First-principles data

| crystal | space group | case | experiment | method | remark | result |
|---|---|---|---|---|---|---|
| Hg₅S₂Se₂Te | I4̄m2, no. 119 | - | - | PET-OMat-S (machine-learned potential) | - | arithmetic mean of the Voigt and Reuss shear moduli 14.03 GPa; Hill Young's modulus EH 37.86 GPa; single-crystal elastic constant C11 66.58 GPa; single-crystal elastic constant C12 22.68 GPa; single-crystal elastic constant C13 37.15 GPa; single-crystal elastic constant C33 50.43 GPa |
| CoNiCuAl₃ | P3m1, no. 156 | - | - | MACE-MPA-0 (machine-learned potential) | - | arithmetic mean of the Voigt and Reuss shear moduli 64.59 GPa; Hill Young's modulus EH 171.3 GPa; single-crystal elastic constant C11 280.2 GPa; single-crystal elastic constant C12 120.6 GPa; single-crystal elastic constant C13 91.22 GPa; single-crystal elastic constant C33 309.7 GPa |
| Sr₃SSe₂ | P6̄m2, no. 187 | on the lattice of Ca3SSe2 | - | PET-OMat-S+D3(BJ) (machine-learned potential) | - | arithmetic mean of the Voigt and Reuss shear moduli 34.57 GPa; Hill Young's modulus EH 92.16 GPa; single-crystal elastic constant C11 117.0 GPa; single-crystal elastic constant C12 79.19 GPa; single-crystal elastic constant C13 72.27 GPa; single-crystal elastic constant C33 148.7 GPa |
| Mg₃O₂Se | P3̄m1, no. 164 | - | - | DFT-PBE | - | arithmetic mean of the Voigt and Reuss shear moduli 46.27 GPa; Hill Young's modulus EH 120.5 GPa; single-crystal elastic constant C11 165.8 GPa; single-crystal elastic constant C12 88.87 GPa; single-crystal elastic constant C13 51.51 GPa; single-crystal elastic constant C33 198.8 GPa |
| ZnTe | P6₄22, no. 181 | - | ZnTe (F-43m): shear modulus = 23.4 GPa, Young's modulus = 61.1 GPa, Poisson's ratio = 0.3 (isotropic average of measured elastic constants), longitudinal speed of sound = 3.8 km/s (298 K) | revPBE | - | arithmetic mean of the Voigt and Reuss shear moduli 19.29 GPa; Hill Young's modulus EH 50.61 GPa; Poisson's ratio νH in the Hill approximation 0.312; polycrystalline longitudinal sound velocity 3.516 km s⁻¹; isotropic aggregate VS 1.837 km s⁻¹ |
| RuNiSi₂ | Pmn2₁, no. 31 | - | - | DFT-PBE | - | arithmetic mean of the Voigt and Reuss shear moduli 111.7 GPa; Hill Young's modulus EH 281.2 GPa; Poisson's ratio νH in the Hill approximation 0.259; polycrystalline longitudinal sound velocity 7.057 km s⁻¹; isotropic aggregate VS 4.025 km s⁻¹; θD from the mean sound velocity 566.4 K |
| ordered HgS₀.₅Se₀.₅ | P3m1, no. 156 | - | - | Stillinger-Weber (force field) | - | arithmetic mean of the Voigt and Reuss shear moduli 21.30 GPa; Hill Young's modulus EH 57.09 GPa; single-crystal elastic constant C11 89.77 GPa; single-crystal elastic constant C12 46.86 GPa; single-crystal elastic constant C13 42.14 GPa; single-crystal elastic constant C33 93.57 GPa |
| LiRuPb₂ | Fm3̄m, no. 225 | - | - | SevenNet-l3i5 (machine-learned potential) | - | arithmetic mean of the Voigt and Reuss shear moduli 7.61 GPa; Hill Young's modulus EH 22.20 GPa; single-crystal elastic constant C11 97.62 GPa; single-crystal elastic constant C12 84.25 GPa; single-crystal elastic constant C44 8.30 GPa; Poisson's ratio νH in the Hill approximation 0.458 |
| CsRbCl2 | R-3m | - | - | DFT-PBE | - | arithmetic mean of the Voigt and Reuss shear moduli 6.81 GPa; Hill Young's modulus EH 17.42 GPa; single-crystal elastic constant C11 21.58 GPa; single-crystal elastic constant C12 7.67 GPa; single-crystal elastic constant C13 10.14 GPa |
| β-Si₃N₄ | P6₃/m, no. 176 | - | shear modulus = 121 GPa (ceramic, hot-pressed NC-132, with sintering additive, uncorroded), Young's modulus = 320 GPa (ceramic, 298 K, hot-pressed, density 3.12 g/cm3), C11 = 433 GPa (β, single crystal), C12 = 195 GPa (β, single crystal), C13 = 127 GPa (β, single crystal) | DFT-PBE | - | arithmetic mean of the Voigt and Reuss shear moduli 120.6 GPa; Hill Young's modulus EH 308.8 GPa; single-crystal elastic constant C11 404.0 GPa; single-crystal elastic constant C12 181.7 GPa; single-crystal elastic constant C13 104.7 GPa |
| BaSnZr2O6 | Pmm2 | - | - | DFT-r2SCAN | - | arithmetic mean of the Voigt and Reuss shear moduli 64.14 GPa; Hill Young's modulus EH 165.7 GPa; Poisson's ratio νH in the Hill approximation 0.292; polycrystalline longitudinal sound velocity 6.022 km s⁻¹; isotropic aggregate VS 3.267 km s⁻¹ |
| TlGaOSe | Pmm2 | - | - | MACE-MPA-0 (machine-learned potential) | - | arithmetic mean of the Voigt and Reuss shear moduli 8.98 GPa; Hill Young's modulus EH 25.27 GPa; Poisson's ratio νH in the Hill approximation 0.406; polycrystalline longitudinal sound velocity 2.935 km s⁻¹; isotropic aggregate VS 1.167 km s⁻¹; θD from the mean sound velocity 138.0 K |
| Au₂HgSn | P6̄m2, no. 187 | - | - | MACE-MPA-0 (machine-learned potential) | - | arithmetic mean of the Voigt and Reuss shear moduli 9.64 GPa; Hill Young's modulus EH 27.55 GPa; single-crystal elastic constant C11 69.85 GPa; single-crystal elastic constant C12 62.64 GPa; single-crystal elastic constant C13 53.39 GPa; single-crystal elastic constant C33 116.5 GPa |
| InS | P6₃/mmc, no. 194 | on the lattice of InSe | - | PET-OMAD-S+D3(BJ) (machine-learned potential) | - | arithmetic mean of the Voigt and Reuss shear moduli 12.44 GPa; Hill Young's modulus EH 28.74 GPa; single-crystal elastic constant C11 59.67 GPa; single-crystal elastic constant C12 15.70 GPa; single-crystal elastic constant C13 2.79 GPa; single-crystal elastic constant C33 9.88 GPa |
| InAs | P63mc | on the lattice of InSb | unstrained InAs (F-43m): shear modulus = 28 GPa, Young's modulus = 74 GPa | DFT-PBEsol | doubtful | arithmetic mean of the Voigt and Reuss shear moduli 20.31 GPa; Hill Young's modulus EH 43.50 GPa; single-crystal elastic constant C11 46.02 GPa; single-crystal elastic constant C12 5.47 GPa; single-crystal elastic constant C13 -0.16 GPa; single-crystal elastic constant C33 49.67 GPa |
| InN | - | - | C12 = 104 GPa (298 K); InN (P63mc): C11 = 225 GPa (film, grazing-incidence inelastic x-ray scattering), C13 = 108 GPa (film, grazing-incidence inelastic x-ray scattering), C33 = 265 GPa (film, grazing-incidence inelastic x-ray scattering) | PBEsol+D3 | doubtful | arithmetic mean of the Voigt and Reuss shear moduli 51.79 GPa; Hill Young's modulus EH 138.5 GPa; single-crystal elastic constant C11 215.6 GPa; single-crystal elastic constant C12 115.4 GPa; single-crystal elastic constant C13 94.70 GPa; single-crystal elastic constant C33 235.1 GPa |
| Rb₃As₅O₉ | P31m, no. 157 | - | - | DFT-PBEsol | - | arithmetic mean of the Voigt and Reuss shear moduli 4.16 GPa; Hill Young's modulus EH 11.39 GPa; single-crystal elastic constant C11 30.40 GPa; single-crystal elastic constant C12 9.06 GPa; single-crystal elastic constant C13 6.25 GPa |
| ordered RuGe₀.₂₅Si₀.₇₅ | R3, no. 146 | - | - | PET-OMat-S (machine-learned potential) | - | arithmetic mean of the Voigt and Reuss shear moduli 83.09 GPa; Hill Young's modulus EH 217.2 GPa; single-crystal elastic constant C11 321.9 GPa; single-crystal elastic constant C12 133.4 GPa; single-crystal elastic constant C13 110.3 GPa; single-crystal elastic constant C33 334.9 GPa |
| SnO₂ | Fd3̄m, no. 227 | - | SnO2 (P42/mnm): Young's modulus = 263 GPa (298 K); SnO2 (rutile, P42/mnm): shear modulus = 101.8 GPa | PET-MAD-S 1.6 (machine-learned potential) | - | arithmetic mean of the Voigt and Reuss shear moduli 15.24 GPa; Hill Young's modulus EH 43.35 GPa; single-crystal elastic constant C11 102.6 GPa; single-crystal elastic constant C12 88.80 GPa; single-crystal elastic constant C44 25.73 GPa |
| GeC₃ | P4̄m2, no. 115 | - | - | rev-vdW-DF2 | - | arithmetic mean of the Voigt and Reuss shear moduli 226.9 GPa; Hill Young's modulus EH 521.4 GPa; single-crystal elastic constant C11 555.9 GPa; single-crystal elastic constant C12 32.02 GPa; single-crystal elastic constant C13 118.2 GPa |
| Hf₃TaNb₂C₆ | P3̄m1, no. 164 | - | - | PET-MAD-S 1.6 (machine-learned potential) | - | arithmetic mean of the Voigt and Reuss shear moduli 173.2 GPa; Hill Young's modulus EH 421.8 GPa; single-crystal elastic constant C11 475.5 GPa; single-crystal elastic constant C12 120.1 GPa; single-crystal elastic constant C13 155.4 GPa; single-crystal elastic constant C33 428.2 GPa |
| Au2PdNiSi4 | Pm | - | - | MACE-MPA-0 (machine-learned potential) | - | arithmetic mean of the Voigt and Reuss shear moduli 32.86 GPa; Hill Young's modulus EH 90.35 GPa; Poisson's ratio νH in the Hill approximation 0.375; polycrystalline longitudinal sound velocity 4.219 km s⁻¹; isotropic aggregate VS 1.889 km s⁻¹; θD from the mean sound velocity 256.5 K |
| cubic Li₃Bi | - | - | - | PET-OMat-S (machine-learned potential) | - | arithmetic mean of the Voigt and Reuss shear moduli 19.58 GPa; Hill Young's modulus EH 47.41 GPa; single-crystal elastic constant C11 36.47 GPa; single-crystal elastic constant C12 22.71 GPa; single-crystal elastic constant C44 38.12 GPa |
| LuAl3C3 | P63/mmc | on the lattice of ScAl3C3 | - | DFT-PBEsol | - | arithmetic mean of the Voigt and Reuss shear moduli 158.1 GPa; Hill Young's modulus EH 376.2 GPa; single-crystal elastic constant C11 416.9 GPa; single-crystal elastic constant C12 119.9 GPa; single-crystal elastic constant C13 93.04 GPa; single-crystal elastic constant C33 378.4 GPa |